Simulation summary

Compound; Symmetry; Case; Theory; Result; measured
naquite (iron monosilicide); -; -; PBE0; "theoretical width of the largest electronic gap close to EF 2.262 eV; theoretical electronic gap between occupied and empty levels 2.262 eV"; band gap 0.06 eV (electrical transport)
HfZr2; P6/mmm; (10-10) surface, 8.6 Å film; HSE06; electron work function 3.2 eV; -